First-principles data

Sc₄IrCoNi₂(112̄0) surface (space group No. 166), film 11.1 angstroms in thickness / GAM / work function: 3.61 eV
HfTa₂Ge₂(100) surface (space group No. 127), film 3.5 angstroms in thickness / HSE06 / work function: 4.51 eV
body-centered tetragonal Sn(101) surface (space group No. 139), film 10.3 angstroms in thickness / r2SCAN / work function: 4.25 eV [expt.: Sn (I41/amd): work function 4.42 eV]
ordered PtGe₀.₅Si₀.₅(100) surface (space group No. 51), film 9.8 angstroms in thickness / PBEsol / work function: 4.87 eV
LaAuAl(100) surface (space group No. 44), film 9.2 angstroms in thickness / PBEsol / work function: 3.53 eV
PdAgSn₂(101̄0) surface (space group No. 164), film 10.8 angstroms in thickness / HSE03 / work function: 4.24 eV
MgAg₅Ga₆(010) surface (space group No. 12), film 8.8 angstroms in thickness / r²SCAN+D3(BJ)-ATM / work function: 4.28 eV
IrCuZnGa (space group I-4m2), (100) surface, 9.5 Å film / LDA+SOC / work function: 4.73 eV